UP2S7 (Fddd): theory against experiment

Volume: measured: 25.51 Å³/atom (296 K, diffraction) | calculated: r2SCAN+rVV10 25.71 Å³/atom